When LiHgPd2F8 [No. 12] is calculated with r2SCAN, the ΔE_hull is 60 meV per atom, the cohesive energy of the solid is 3.17 eV/atom, the ρ_calc is 5.93 g/cc and the SOC-corrected formation energy is -1.731 eV/atom. We ran r2SCAN+rVV10 on Ba2Ag4SnBi3 [No. 115] and found that its bare Drude plasma energy is 3.19 eV, its smallest eigenvalue of the unscreened plasma frequency tensor is 1.88 eV, its lowest volume plasmon energy Ep is 10.81 eV, its solar absorptance at zero transmittance is 48 %, its visible transmittance T_vis at a film thickness of 10 nm is 32 % and its width of the hyperbolic region is 0.13 eV. We ran r2SCAN + SOC on Ca2BiF [P4/nmm] and found that its spin splitting of the valence band is 0.00 meV, its valence-band linear Rashba/Dresselhaus spin-splitting coefficient is 0.00 eV Å, its energy separation of the spin-split conduction bands is 0.00 meV and its conduction band spin splitting parameter αc is 0.00 eV Å. When AuPS2 [No. 8] is calculated with r2SCAN+rVV10, the CBM effective mass is 0.40 m_e. We ran r2SCAN on TiPt9In2 [P4/mmm] and found that its In 5p orbital occupancy per atom is 2.1 and its occupied In 5p band centre relative to EF is -4.76 eV. We ran r2SCAN+U on CuSiO3·H2O [No. 148] and found that its atomic volume is 9.9 Å^3/atom. As measured, it has a volume of 9.99 Å³/atom (diffraction). When LaHfIr2Zn [No. 119] is calculated with r2SCAN, the reflectance dip wavelength is 700 nm and the reflectivity at the dip is 50 %. We ran r2SCAN on Pd3Ag [No. 65] and found that its width of the hyperbolic region is 0.00 eV and its interband ε2 averaged over 800–2500 nm is 33. When TaFeCoNi [No. 47] is calculated with r2SCAN, the elastic tensor component C44 is 151 GPa, the elastic tensor component C55 is 168 GPa and the elastic tensor component C66 is 157 GPa. We ran r2SCAN on Ti2TaAuC [P4/mmm] and found that its formation energy per atom is -0.56 eV/atom. When PdAg7 [Fm-3m] is calculated with r2SCAN, the ε2 at 3 eV excluding the intraband (Drude) term is 3.6 and the ε2 at 5 eV excluding the intraband (Drude) term is 4.2. When C32H36Br2N4 [No. 2] is calculated with r2SCAN+rVV10 shifted to the HSE06 gap, the index of refraction at 589 nm for light polarized 23° from the c-axis is 1.56, the 589 nm refractive index along an indicatrix axis inclined at 35° to a is 1.52 and the refractive index at 589 nm in a direction 28° from the b axis is 2.43. When MgAl2Te2Se2 [C2] is calculated with r2SCAN+rVV10 shifted to the HSE06 gap, the long-wavelength refractive index is 2.42, the high-frequency dielectric constant ε∞ is 5.86, the refractive index at 589 nm is 2.57, the long-wavelength birefringence is 0.012, the double refraction for 589 nm light is 0.011 and the Abbe no. is 12. When K2AgMnBr6 [No. 14] is calculated with r2SCAN+U+rVV10, the Br 4p orbital occupancy per atom is 5.6 and the occupied Br 4p band centre relative to EF is -2.09 eV. We ran r2SCAN+rVV10 shifted to the HSE06 gap on K4La3PrS8 [No. 166] (remark: 4f levels left out) and found that its direct-transition absorption onset at α = 1 × 10⁴ cm⁻¹ is 3.65 eV, its computed absorption edge offset above Eg is 0.27 eV, its direct-transition absorption onset at α = 10 × 10⁴ cm⁻¹ is 3.78 eV, its absorption coefficient at 589 nm from direct transitions is 0.00 per μm and its ideal solar conversion efficiency of a 0.5 micron thick PV cell without phonon-assisted absorption is 0.8 %. When C13H14CuN2O6 [No. 2] is calculated with HSE06, the computed bandgap energy is 2.39 eV. We ran r2SCAN on Sr2IrIn [No. 38] and found that its ε2 at 0.5 eV excluding the intraband (Drude) term is 54, its ε2 at 0.75 eV excluding the intraband (Drude) term is 26, its ε2 at 1 eV excluding the intraband (Drude) term is 19, its ε2 at 1.25 eV excluding the intraband (Drude) term is 22, its ε2 at 1.5 eV excluding the intraband (Drude) term is 19 and its ε2 at 2 eV excluding the intraband (Drude) term is 12. When Pb2BiFeO6 [No. 12] is calculated with HSE06, the computed bandgap energy is 1.90 eV. We ran r2SCAN + SOC on C14H11NO [No. 2] and found that its Eg (r2SCAN+SOC) is 3.04 eV. We ran r2SCAN+U on TiV3O8 [No. 9] and found that its bulk-to-shear modulus ratio is 2.75, its speed of longitudinal sound waves is 7.99 km s⁻¹, its transverse sound velocity is 3.96 km s⁻¹, its mean acoustic wave velocity is 4.44 km s⁻¹, its Debye characteristic temperature is 584 K and its amorphous limit of the lattice thermal conductivity is 1.7 W m-1 K-1. We ran r2SCAN on Sc3CuN [No. 221] and found that its spontaneous magnetization is 0.17 T and its P(EF) is -59 %. When HoB12 [Fm-3m] is calculated with r2SCAN, the perceptual lightness L* is 63, the CIE a* is -2, the CIE b* is -5 and the C* is 6. We ran r2SCAN+rVV10 on K2CdGeSe4 [I-4] and found that its effective mass of conduction electrons within the a–b plane is 0.31 m_e and its effective electron mass in the c direction is 0.36 m_e. We ran r2SCAN+rVV10 on Rb3Y3PuTe8 [R-3m] and found that its Rb 4p orbital occupancy per atom is 6.0, its VBM-referenced center of mass of the occupied Rb 4p partial DOS is -11.04 eV, its Y 4d orbital occupancy per atom is 1.8, its Pu 6d orbital occupancy per atom is 2.4, its Pu 5f orbital occupancy per atom is 5.2 and its VBM-referenced center of mass of the occupied Pu 5f partial DOS is -1.27 eV.